Computed values

Calculations on zinc-blende AlAs in F-43m with r2SCAN yield an average volume per atom of 22.9 Å3/atom. When it is measured, the volume is 22.67 Å³/atom (diffraction).
Calculations on HgS in P63mc with PBEsol yield an isotropic shear modulus μ (Hill approximation) of 15.71 GPa, a VRH Young's modulus of 43.34 GPa, an elastic constant C11 of 82.78 GPa, an elastic constant C12 of 53.06 GPa, an elastic constant C13 of 43.87 GPa and an elastic constant C33 of 92.52 GPa.
Calculations on β-KBiS2 with PET-OMAD-S (machine-learned potential) (remark: without LO-TO splitting) yield a highest optical phonon frequency at Γ of 246 cm⁻¹.
Calculations on Ti3Pt in Pm-3n with r2SCAN (remark: doubtful: it includes the strain energy of another functional's geometry) yield an enthalpy of formation of -0.67 eV per atom.
With PET-MAD-S 1.6 (machine-learned potential), we obtain for Hf4CN2 in I4/mmm, #139 an average volume per atom of 13.5 Å3/atom.
Calculations on RbNa3Br4 in Pm-3m with PBEsol yield an average volume per atom of 30.7 Å3/atom.
Calculations on rock-salt CaS in Fm-3m, #225 (biaxially strained by +0.75% in the (001) plane) with LDA (remark: doubtful) yield an electron effective mass m* of 0.39 m₀.
Calculations on AlB2-type VB2 in P6/mmm with PBEsol yield a bulk modulus of 299 GPa. As measured, it has a bulk modulus of 322 GPa.
Calculations on B3N2P in I-4m2, #119 (biaxially strained by +1% in the (100) plane) with PBEsol on HSE06 bands + SOC (remark: doubtful) yield an orientation-averaged mobility of holes at 300 K of 96.44 cm²/Vs and a hole mobility μ⊥ at 300 K (perpendicular to the strain plane) of 266.0 cm²/Vs.
Calculations on WRuN in R3m, #160 with LDA yield an average volume per atom of 11.3 Å3/atom.
With PBEsol, we obtain for ordered Ga0.5Al0.5P in P-4m2, #115 a bulk modulus of 86 GPa.
Calculations on NbRu2Al in P4/mmm, #123 with LDA yield a frequency of the lowest Γ-point optical mode (negative values denote imaginary frequencies) of 155.2 cm⁻¹.
Calculations on PbAs2O6 in P-31m, #162 with HSE06@PBE yield a calculated direct band gap of 3.806 eV.
With HSE06@PBE, we obtain for SrMg2Sb2 in P-3m1 (-2% biaxial strain in the (0001) plane) a calculated direct band gap of 2.431 eV.
Calculations on rock-salt ZrC (under +3.38% shear between [110] and [001]) with r2SCAN yield an electronic density of states near the Fermi level (within about 0.2 eV) of 0.134 states/eV per atom, a Drude ħω_p (rms average over x, y and z) of 3.309 eV, a ρ × λ (directional average) of 31.11 10⁻¹⁶ Ω m², an E_strain of 7.688 meV/atom and a tangential stress of 5.578 GPa.
Calculations on rock-salt SrS with SevenNet-l3i5+D3(BJ) (machine-learned potential) yield an average volume per atom of 26.9 Å3/atom. Experimentally, it has a volume of 27.27 Å³/atom (diffraction).
Calculations on nitratine (NaNO3) in R-3c, #167 (at a pressure of 2.5 GPa) with SCAN yield an electron effective mass m* of 2.64 m₀.
With LDA, we obtain for fluorite-type PtAl2 in Fm-3m, #225 (at a pressure of 1.5 GPa) an electronic density of states near the Fermi level (within about 0.2 eV) of 0.384 states/eV per atom and an average Fermi velocity of 10.02 10⁵ m/s.
With SevenNet-l3i5 (machine-learned potential), we obtain for fcc Li (biaxially strained by +1.2% in the (110) plane) an average volume per atom of 20.4 Å3/atom. In the lab, unstrained Li (Fm-3m) shows a volume of 21.35 Å³/atom (diffraction).
With LDA, we obtain for rock-salt TaC in Fm-3m (at 7.5 GPa) an electronic density of states near the Fermi level (within about 0.2 eV) of 0.303 states/eV per atom, an average Fermi velocity of 9.782 10⁵ m/s, an isotropic shear modulus μ (Hill approximation) of 248.3 GPa, a VRH Young's modulus of 614.6 GPa, an elastic constant C11 of 876.6 GPa and an elastic constant C12 of 147.7 GPa. As measured, TaC (B1, Fm-3m) at ambient pressure has a C11 of 550 GPa (single crystal, neutron data) and a C12 of 150 GPa (single crystal, neutron data). As measured, TaC (Fm-3m) at ambient pressure has a shear modulus of 221 GPa and a Young's modulus of 560 GPa.
Calculations on NbRuSi in F-43m, #216 (lattice fixed to that of VRuSi) with LDA yield an electronic density of states near the Fermi level (within about 0.2 eV) of 1.011 states/eV per atom and an average Fermi velocity of 3.791 10⁵ m/s.
With PBEsol, we obtain for Ti2RuCu in P4/mmm, #123 a frequency of the lowest Γ-point optical mode (negative values denote imaginary frequencies) of 146.6 cm⁻¹.
With r2SCAN, we obtain for zinc-blende ZnS in F-43m, #216 a harmonic mean of the directional hole effective masses of 0.395 m₀. In experiments on ZnS (F-43m), the hole mass is 0.59 m_e (zincblende, 300 K).
Calculations on AlBN2 in P3m1, #156 (biaxially strained by +1.2% in the (10-10) plane) with PBE yield an E_strain of 3.752 meV/atom and a mean in-plane normal stress in the tension-positive convention of 6.123 GPa.
Calculations on CaMg2C3N6 in C2/m, #12 with PBEsol yield an avg. distance from Ca to its 6 NNs of 2.411 Å and an avg. distance from Mg to its 6 NNs of 2.212 Å.
Calculations on O3-NaRhO2 in R-3m with PBEsol yield an isotropic shear modulus μ (Hill approximation) of 69.66 GPa, a VRH Young's modulus of 177.2 GPa, an elastic constant C11 of 282.0 GPa, an elastic constant C12 of 92.12 GPa and an elastic constant C13 of 74.87 GPa.
Calculations on InGa2P3 in I-4m2, #119 with PBEsol yield an enthalpy of formation of -0.31 eV per atom.
Calculations on rock-salt SrTe in Fm-3m (+2.4% biaxial strain in the (110) plane, other dimensions held) with PBEsol yield a harmonic mean of the directional hole effective masses of 0.339 m₀, an E_strain of 10.21 meV/atom and a mean in-plane normal stress in the tension-positive convention of 1.821 GPa.
Calculations on B2 RuGa in Pm-3m, #221 (biaxially strained by -1% in the (110) plane) with LDA (remark: without LO-TO splitting) yield a highest optical phonon frequency at Γ of 247 cm⁻¹.
With PET-OMat-S (machine-learned potential), we obtain for PdS in P63/mmc (on the lattice of NiS) a frequency of the lowest Γ-point optical mode (negative values denote imaginary frequencies) of 131.1 cm⁻¹.
Calculations on MgO (biaxially strained by +2% in the (111) plane) with rigid-ion Morse (force field) yield an E_strain of 7.779 meV/atom and a mean in-plane normal stress in the tension-positive convention of 6.329 GPa.
Calculations on Y2ScGaN4 in R-3m, #166 with PBEsol yield an average volume per atom of 12.3 Å3/atom.